r2SCAN run on Ni₂Ge in P6₃/mmc finished: lowest optical phonon at the zone centre (negative if imaginary) = 98.20 cm⁻¹
r2SCAN run on LuScAs₂O₈ in I-4m2 finished: formation energy = -2.52 eV per atom
r2SCAN run on GeSi₆C in R3m, at a pressure of 5 GPa (remark: without LO-TO splitting) finished: highest zone-center phonon = 770 cm⁻¹
PBEsol run on Ba₂N₂Te in C2/m finished: elastic Debye temperature = 221.1 K
LAK run on Co₃Al₂Ge₂ in Immm finished: density of states within about 0.2 eV of the Fermi level = 0.398 states/eV per atom
HSE06 run on ZrSi2-type HfGe₂, [001] axis strained uniaxially by -2% finished: volume = 17.6 Å³ per atom; vs experiment: unstrained HfGe2 (Cmcm): volume = 18.03 Å³/atom (diffraction)
r2SCAN run on Sc₂SbAsO₆ in R3m, -0.8% isotropic strain within the (10-10) plane (remark: without LO-TO splitting) finished: highest zone-center phonon = 766 cm⁻¹
HSE06 run on Ti₂BTe in R-3m finished: density of states within about 0.2 eV of the Fermi level = 0.452 states/eV per atom, mean Fermi velocity = 4.715 10⁵ m/s
optB88-vdW run on MgRuGa in Cmcm finished: density of states within about 0.2 eV of the Fermi level = 0.443 states/eV per atom
r2SCAN run on Co4Sb3AsS4 in P1 finished: formation energy = -0.38 eV per atom
r2SCAN run on tetragonal HfO₂ (remark: doubtful: two programs disagree under PBEsol) finished: mean lattice thermal conductivity at 300 K = 4.150 W/(m K), lattice thermal conductivity across the c axis at 300 K = 4.388 W/(m K), mean lattice thermal conductivity at 300 K with a single isotope of each element = 4.153 W/(m K); vs experiment: HfO2 (phase not stated): thermal conductivity = 1.73 W/(m K) (ceramic), thermal conductivity = 1.67 W/(m K) (311 K)
PET-MAD-S 1.6 (machine-learned potential) run on SrAg₂Al₃ in P6/mmm finished: shear modulus (Hill average) = 36.35 GPa, Young's modulus (Hill average) = 91.92 GPa, elastic constant C11 = 103.5 GPa, elastic constant C12 = 38.39 GPa, elastic constant C13 = 42.80 GPa, elastic constant C33 = 135.9 GPa
PBEsol run on Mo₂N in Pnnm finished: formation energy = -0.41 eV per atom; vs experiment: Mo2N (phase not stated): formation enthalpy = -19.5 kcal/mol (298.15 K, combustion calorimetry)
r2SCAN run on Sn₄ZnPbS₂Te₄ in Cm finished: bulk modulus = 22 GPa
GAM run on TiAuAl in P-6m2 finished: lowest optical phonon at the zone centre (negative if imaginary) = 61.23 cm⁻¹
PBEsol run on Cu₂SnTe₃ in Imm2, +1.6% isotropic strain within the (001) plane finished: lowest optical phonon at the zone centre (negative if imaginary) = 45.62 cm⁻¹